tetragonal AgInS4Si (I-4, no. 82) was studied in PBEsol, where its computed band gap equals 1.65 eV. Within PBEsol, cubic CsN2P (Fd-3m, no. 227) is found to have a static permittivity of 14.2. Within PET-OMAD-S (machine-learned potential), rhombohedral Ag2Cl6NaSc (R3, no. 146) (+1.5% biaxial strain in the (0001) plane, other dimensions held) is found to have an energy relative to the unstrained cell of 2.414 meV/atom and a mean in-plane stress, positive in tension of 1.072 GPa. tetragonal CGe4Sn (I-4m2, no. 119) (at 1 GPa) was studied in PBEsol, where its lowest optical phonon at the zone centre (negative if imaginary) equals 44.13 cm⁻¹. Within EAM (force field), Ta5Pt (C2/m) (+1.5% biaxial strain in the (100) plane) is found to have a lowest optical phonon at the zone centre (negative if imaginary) of 67.50 cm⁻¹. orthorhombic GeO2 (Pnma, no. 62) was studied in HSE06, where its volume equals 10.1 Å³ per atom. As measured, GeO2 (P42/mnm) has a volume of 9.21 Å³/atom (diffraction). rhombohedral CaLa2O6Sn (R3, no. 146) was studied in r2SCAN+D3(BJ), where its hole mass (harmonic mean over directions) equals 1.433 m_e. Within LDA, rhombohedral SbSc2Sn (R-3m, no. 166) (on the lattice of Sc2SnAs) is found to have a density of states within about 0.2 eV of the Fermi level of 0.335 states/eV per atom and a mean Fermi velocity of 6.156 10⁵ m/s. Ca4N2HCl (R-3m) was studied in PET-MAD-S 1.6 (machine-learned potential) (remark: without LO-TO splitting), where its top optical phonon equals 812 cm⁻¹. hexagonal AlCLuO (P63mc, no. 186) was studied in SCAN, where its volume equals 12.6 Å³ per atom. orthorhombic CN2NbTa2 (Ama2, no. 40) was studied in r²SCAN, where its volume equals 11.7 Å³ per atom. orthorhombic Mn5Pt (Cmmm, no. 65) was studied in PET-OMat-S (machine-learned potential), where its bulk modulus equals 91 GPa.